Bi2InSbTe6, ultrathin sheet / PBE / calculated bandgap energy 0.39 eV
CdCoS2 [R3m, #160] / PBEsol / calculated bandgap energy 0.00 eV
GaS, sheet, -1.5% uniaxial strain in its plane, at right angles to a shortest lattice vector / HSE06@PBE / ionization potential 6.83 eV
SnGe4Si [C2, #5] / PET-OMAD-S (machine-learned potential) / V/N 21.4 Å³ per atom
MnTi2O4 [Fd-3m], +1% uniaxial strain along [001] / PBEsol / density 4.693 g/cm³ / average nearest-neighbor distance 1.994 Å / minimum first-shell distance around Mn 1.977 Å / first-shell Mn bond distance (max.) 1.977 Å / average strain perpendicular to the loading direction -0.410 %; vs observed: unstrained MnTi2O4 (spinel, Fd-3m): density = 4.48 g/cm³ (X-ray density)
MgAl2S2Se2 [C2] / PBEsol / effective mass of electrons 0.50 m_e
HgTe [F-43m] / r2SCAN (remark: without LO-TO splitting) / maximum zone-center phonon frequency (no LO-TO splitting) 101 cm⁻¹; vs observed: HgTe (zinc blende, F-43m): highest zone-centre phonon = 116 cm⁻¹ (film, 1.5 K, resonant Raman scattering)
Na4LiF5 [R-3m] / SevenNet-l3i5 (machine-learned potential) / Voigt–Reuss–Hill shear modulus 25.80 GPa / E_Hill 65.43 GPa / C11 76.89 GPa / C12 34.53 GPa / C13 28.20 GPa / C33 87.11 GPa
Re2SeTe3 [P3m1], at 6 GPa / rVV10 / DOS within ~0.2 eV of EF 0.689 states/eV per atom
SnHfO4 [Cmmm, #65], lattice parameters set to SnGeO4 values / HSE03 / calculated direct gap Eg,dir 4.514 eV
ordered LiTa0.5Nb0.5O3 [Pmm2, #25] / PBEsol / density 5.164 g/cm³ / average nearest-neighbor distance 1.934 Å / lattice constant a 3.913 Å / cell length b 7.826 Å / unit-cell parameter c 4.029 Å / mean bond length between the Li site and its 12 nearest neighbours 2.686 Å
ordered Hf0.5Zr0.5O2 [P-4m2, #115], P = 2 GPa / PBE (remark: doubtful) / hole eff. mass (directional harmonic avg.) 1.596 m_e
Ac2ZnSn [Fm-3m, #225], +1% (001) biaxial strain / PBEsol / DOS within ~0.2 eV of EF 0.892 states/eV per atom / ⟨vF⟩ 3.638 10⁵ m/s / strain-induced change in total energy 0.996 meV/atom / ⟨σ∥⟩ (tension positive) 0.497 GPa
Cd2SnMgO4 [Pmm2, #25], +1.6% (001) biaxial strain / PBE0@PBE / calculated bandgap energy 2.27 eV
PbHgSSe [P3m1] / PBEsol (remark: doubtful) / effective mass of electrons 0.11 m_e
ordered AlSe0.5S0.5 [P3m1, #156], +3% (0001) biaxial strain / r2SCAN+D3(BJ) / εzz (z normal to the (0001) plane) -1.730 %